Computed values

When ordered Sn0.25Ge0.75 [P-4m2, No. 115] is calculated with PBEsol, the average volume per atom is 25.7 Å3/atom.
When GeSiCSn [P3m1, No. 156] (+3.6% [0001] uniaxial strain, lateral dimensions fixed) is calculated with PBE+D3(BJ), the density of states within about 0.2 eV of the Fermi energy is 0.092 states/eV per atom, the strain energy per atom is 16.64 meV/atom and the uniaxial stress σ (positive in tension) is 7.407 GPa.
When Ca2CrGaO5 [Ima2] is calculated with PBE+U, the average volume per atom is 12.5 Å3/atom.
We ran PBEsol on VWC2 [R-3m, No. 166] and found that its average volume per atom is 9.5 Å3/atom.
We ran PBEsol on FeCoPdAu [Pmmm] (+3% shear strain between [001] and [100]) and found that its mean NN distance is 2.627 Å, its smallest first-neighbour distance of cobalt is 2.627 Å and its maximum distance from Co to its first-shell neighbors is 2.707 Å.
We ran PBE on MnNiC2O6 [R-3] and found that its average volume per atom is 9.9 Å3/atom.
When LaCuOSe [P4/nmm] (+2% biaxial strain in the (110) plane) is calculated with PBE (remark: doubtful), the (110) out-of-plane strain is -1.523 %.
We ran PET-OMat-S (machine-learned potential) on ordered Cd0.5Hg0.5S [P-4m2, No. 115] (lattice parameters set to CdHgSe2 values) and found that its bulk modulus K is 25 GPa.
When CoB [Pnma, No. 62] ((001) in-plane biaxial strain of -2.25%) is calculated with CHGNet 0.3.0 (machine-learned potential), the average volume per atom is 7.6 Å3/atom. In the lab, unstrained CoB (Pnma) shows a volume of 7.86 Å³/atom (diffraction).
We ran B3LYP on ordered Hf0.5Ti0.5O2 [P-421m, No. 113] ((110) in-plane biaxial strain of -2.4%) and found that its calculated band-gap energy is 4.18 eV. In experiments on Hf0.5Ti0.5O2 (orthorhombic, Pbcn), the optical gap is 3.42 eV (film, annealed, indirect allowed transition, XPS Hf:Ti 0.38:0.62, optical absorption).
We ran PBEsol on Pb2HfZrO6 [P4/mmm] and found that its average volume per atom is 14.0 Å3/atom.
We ran r²SCAN on PdSb [P63/mmc, No. 194] (hexagonal wurtzite as starting point) (remark: doubtful) and found that its average v_F is 6.736 10⁵ m/s.
When Au3Ga3Se5Te [Cm, No. 8] is calculated with PBE+D3(BJ), the mean bond length between the Au site and its 4 nearest neighbours is 2.552 Å.
When FeB [Pnma, No. 62] ((001) in-plane biaxial strain of -1.5%) is calculated with PBE, the density of states within about 0.2 eV of the Fermi energy is 0.756 states/eV per atom, the spin polarisation near the Fermi level is -69.55 % and the largest local spin magnetic moment μ_spin is 1.246 μB. Experimentally, unstrained FeB (Pnma) has an ordered moment of 1.1 μB (for Fe, 4 K, magnetisation).
We ran PBE+D3(BJ) on trigonal Te (+1% [1-100] uniaxial strain, lateral dimensions fixed) (remark: doubtful) and found that its mean NN distance is 2.911 Å, its smallest first-neighbour distance of tellurium is 2.910 Å and its maximum distance from Te to its first-shell neighbors is 2.913 Å.
When Tl2NiF5 [Cmcm, No. 63] is calculated with r²SCAN, the net spin moment is 0.00 μ_B/atom.